DFT results

crystal & symmetry & case & method & remark & calculated band gap [eV] & lab value \\
\hline
wurtzite InP & P6$_{3}$mc & - & HSE06 & - & 1.5 & InP (P63mc): band gap 1.42 eV (nanostructure, 300 K, photoluminescence) \\
cubic Mg$_{2}$GeO$_{4}$ & Fd$\bar{3}$m & at 3 GPa & HSE06@PBE & - & 5.3 & Mg2GeO4 (spinel, Fd-3m): optical gap 5.1 eV (film, spectroscopic ellipsometry) \\
SrHgSi & P63/mmc & +1.6% uniaxial strain along [0001] & HSE06 & - & 0.0 & - \\
Fe3Ge & Pm-3m & -3% uniaxial strain along [111] & r2SCAN & - & 0.0 & - \\
gahnite (Al$_{2}$ZnO$_{4}$) & - & -1% biaxial strain in the (110) plane & r2SCAN+D3(BJ)-ATM & - & 4.8 & - \\
tetragonal Be$_{2}$STe & I$\bar{4}$2d & - & DD-RSH-CAM & - & 3.3 & - \\
NbNi4Ga & C2/m & -1% biaxial strain in the (010) plane & HSE06 & doubtful: it relaxed to a cell whose proportions differ from the given one's by over 8% & 0.0 & - \\
rhombohedral VN$_{2}$S$_{6}$ & R3 & +2.25% biaxial strain in the (0001) plane & r2SCAN+D3(BJ) & - & 0.0 & - \\
rhombohedral ZnSnF$_{6}$ (zinc tin fluoride) & R$\bar{3}$ & -3% biaxial strain in the (0001) plane & r2SCAN+D3(BJ) & - & 4.7 & - \\
α-SnS & Pnma & - & r2SCAN & - & 1.2 & band gap 1.09 eV (orthorhombic, 300 K) \\
tetragonal Sr$_{2}$IrH$_{5}$ (strontium iridium hydride) & I4mm & +3.6% uniaxial strain along [001], other dimensions held & DD-RSH-CAM & - & 1.6 & - \\
orthorhombic Al$_{2}$SrTe$_{2}$Se$_{2}$ & Pnc2 & - & HSE06 & - & 3.0 & - \\